PBEsol0 gives h-ScN (-3% uniaxial strain along [0001]) a calculated smallest direct gap of 2.897 eV. Experimentally, unstrained ScN (rock-salt, Fm-3m) has a smallest direct gap of 2.1 eV.

PBE+U gives the lead zirconium titanium oxide Pb3ZrTi2O9 (space group P4mm) (+2.25% biaxial strain in the (001) plane, other dimensions held) a hole mass (harmonic mean over directions) of 0.694 m_e.

DFT (PBE) predicts that GeO2 (space group P6322) has a density of 3.190 g/cm³, a mean distance to the nearest neighbour of 1.750 Å, a lattice constant a of 5.207 Å, a lattice constant c of 9.277 Å and a mean distance from the Ge site to its 4 nearest neighbours of 1.757 Å. As measured, GeO2 (phase not stated) has a density of 4.28 g/cm³.

revPBE gives the iridium sulfide IrS2 (space group Pnnm) a density of states within about 0.2 eV of the Fermi level of 0.866 states/eV per atom.

DFT (PBEsol) predicts that the copper silver fluoride Cu2AgF3 (space group P-3m1) has a magnetic moment of 0.06 μB per atom.

DFT (PBE) gives YCrIr3B (space group P6/mmm) a magnetic moment of 0.00 μB per atom.

rSCAN gives Ca3CSe (space group Pm-3m) a lowest optical phonon at the zone centre (negative if imaginary) of -49.17 cm⁻¹.

PET-MAD-S 1.6 (machine-learned potential) gives PdTe2 (space group Pa-3) a lowest optical phonon at the zone centre (negative if imaginary) of 51.92 cm⁻¹.

PBE+D3(BJ) predicts that Se (space group P3121) has a shear modulus (Hill average) of 18.99 GPa, a Young's modulus (Hill average) of 46.34 GPa, an elastic constant C11 of 35.72 GPa, an elastic constant C12 of 9.33 GPa and an elastic constant C13 of 26.81 GPa. In experiments on it, the shear modulus is 9 GPa, the Young's modulus is 23.4 GPa (hexagonal, isotropic average of single-crystal elastic constants, ultrasonics), the C11 is 19.8 GPa (at room temperature, on a single crystal), the C12 is 6.6 GPa (at room temperature, on a single crystal) and the C13 is 20.2 GPa (single crystal).

PET-MAD-S 1.6 (machine-learned potential) predicts that HfTiTaN3 (space group P3m1) has a lowest optical phonon at the zone centre (negative if imaginary) of 95.14 cm⁻¹.

DFT-LDA predicts that Ge2ZrSnO6 (space group P4/mmm) has a shear modulus (Hill average) of 75.03 GPa, a Young's modulus (Hill average) of 197.9 GPa, an elastic constant C11 of 281.5 GPa, an elastic constant C12 of 176.3 GPa and an elastic constant C13 of 95.71 GPa.

DFT-LDA predicts that the Ag-Pb-Sn compound AgPbSn (space group Fmmm) has a density of states within about 0.2 eV of the Fermi level of 0.375 states/eV per atom.

DFT (PBE) predicts that the hafnium tungsten molybdenum nitride HfWMo2N4 (space group C2/m) (+2% biaxial strain in the (001) plane) has a density of states within about 0.2 eV of the Fermi level of 0.382 states/eV per atom, an energy relative to the unstrained cell of 17.74 meV/atom and a mean in-plane stress, positive in tension of 13.19 GPa.

DFT (PBE) predicts that SiGe7 (space group Pmm2) (+1% biaxial strain in the (001) plane, other dimensions held) has an energy relative to the unstrained cell of 2.324 meV/atom and a mean in-plane stress, positive in tension of 1.570 GPa.

DFT (PBE) predicts that ordered Ta2.5Nb0.5VC4 (space group P2/m) (+1% uniaxial strain along [100]) has a calculated band gap of 0.00 eV.

DFT (PBEsol) gives the Ag-Cu-Sn compound Ag2CuSn (space group P-6m2) (on the lattice of Pd2CuSn) (remark: doubtful) a mean Fermi velocity of 9.922 10⁵ m/s.

DFT (PBEsol) predicts that ordered Hf0.5Ti0.5NbN2 (space group Pmm2) has a volume of 10.4 Å³ per atom.

DFT (PBEsol) predicts that CdZn2S2Te (space group Imm2) has an electron effective mass of 0.09 electron masses.

DFT-LDA predicts that WSO6 (space group P6/mmm) has a density of 5.200 g/cm³, a mean distance to the nearest neighbour of 1.750 Å, a lattice constant a of 7.039 Å, a lattice constant c of 6.964 Å and a mean distance from the S site to its 6 nearest neighbours of 1.768 Å.

DFT (PBE) gives Lu2CdS4 thiospinel (+1.6% biaxial strain in the (001) plane) a volume of 24.8 Å³ per atom. Experimentally, unstrained Lu2CdS4 (Fd-3m) has a volume of 23.41 Å³/atom (diffraction).

DFT (PBEsol) predicts that ordered Ga0.2Al0.8P0.8As0.2 (space group R3m) (at 4 GPa) has a static dielectric constant of 10.8.

DFT (PBEsol) gives the yttrium scandium aluminum nitride Y3Sc2AlN6 (space group P3m1) (P3m1 order with 7% unlike pairs) a calculated band gap of 0.00 eV.

DFT (PBEsol) predicts that the lead zirconium tin oxide Pb3ZrSn2O9 (space group Cm) (on the lattice of Pb3ZrTi2O9) has a mean distance to the nearest neighbour of 2.089 Å and a mean distance from the Sn site to its first shell of neighbours of 2.009 Å.

r2SCAN+D3(BJ) predicts that AlB3N4 (space group Imm2) (at 6 GPa) (remark: doubtful) has a hole mass (harmonic mean over directions) of 1.143 m_e.

GW (G0W0@PBE) predicts that ordered In0.5Ga0.5N (space group P-4m2) (-3% biaxial strain in the (001) plane, other dimensions held) has a calculated band gap of 0.97 eV. Measurements on In0.5Ga0.5N (alloy, wurtzite, P63mc) find a band gap of 1.75 eV (film, 295 K, optical absorption).

r2SCAN meta-GGA predicts that Fe (space group Fm-3m) (remark: doubtful) has a density of states within about 0.2 eV of the Fermi level of 1.559 states/eV per atom, a mean Fermi velocity of 3.844 10⁵ m/s, a shear modulus (Hill average) of 191.7 GPa, a Young's modulus (Hill average) of 479.2 GPa, an elastic constant C11 of 463.5 GPa and an elastic constant C12 of 247.3 GPa. Experimentally, Fe (Im-3m) has a shear modulus of 80 GPa (99.9+% purity) and a Young's modulus of 206 GPa (commercially pure).

PBE+D3(BJ) gives HfZrCl8 (space group P2) a static dielectric constant of 5.9.

HSE06 hybrid DFT gives the zinc indium sulfide Zn3In2S6 (space group P3m1) a calculated band gap of 0.71 eV. When it is measured, the band gap is 2.74 eV (powder, diffuse reflectance).

MACE-MPA-0 (machine-learned potential) predicts that the lanthanum lutetium aluminum oxide LaLuAl2O6 (space group R32) (+2.4% biaxial strain in the (0001) plane, other dimensions held) has an energy relative to the unstrained cell of 18.35 meV/atom and a mean in-plane stress, positive in tension of 10.98 GPa.

DFT (PBEsol) gives ordered La4N2S1.5Se1.5 (space group Pm) a calculated smallest direct gap of 1.476 eV.

PBE+D2 gives the zirconium silicide ZrSi (space group F-43m) an energy relative to the Pnma structure of 1559 meV/atom.

DFT (PBE) predicts that AgCuIn2 (space group Pmmm) has a density of states within about 0.2 eV of the Fermi level of 0.307 states/eV per atom and a mean Fermi velocity of 10.38 10⁵ m/s.